Calculated properties

With LDA, we obtain for MgZn4O5 (R3m) a calculated largest gap near E_F of 1.187 eV and a calculated highest occupied to lowest unoccupied eigenvalue gap of 1.187 eV. Experiment gives Mg0.2Zn0.8O (wurtzite, P63mc) a band gap of 3.58 eV (film, 300 K, UV-Vis transmittance and reflectance).

With PBE+rVV10L, we obtain for a P atom occupying a S lattice site (PS) (site 1 of 4) in W3MoS8 (Pmm2) (1 in 16) a calculated largest gap near E_F of 0.472 eV and a calculated highest occupied to lowest unoccupied eigenvalue gap of 0.000 eV. In the lab, Mo0.25W0.75S2 (alloy, P63/mmc) shows an optical gap of 1.9 eV (1 layer, reflectance contrast at room temperature).

With HSE06, we obtain for a Sb atom occupying a Si lattice site (SbSi) in SiO2 (P6_322) (8.33% Sb) a calculated largest gap near E_F of 3.097 eV, a calculated highest occupied to lowest unoccupied eigenvalue gap of 1.788 eV, a total magnetic moment per cell of 1 Bohr magnetons and a largest local spin magnetic moment μ_spin of 0.256 Bohr magnetons. As measured, undoped SiO2 (phase not stated) has a band gap of 9.0 eV (indirect).

Calculations on As substituting for P in zinc-blende GaP (F-43m) (1 in 16) with PBE+D3(BJ) yield a calculated largest gap near E_F of 1.556 eV and a calculated highest occupied to lowest unoccupied eigenvalue gap of 1.556 eV. Measurements on undoped GaP (zincblende, F-43m) find a band gap of 2.3 eV (300 K).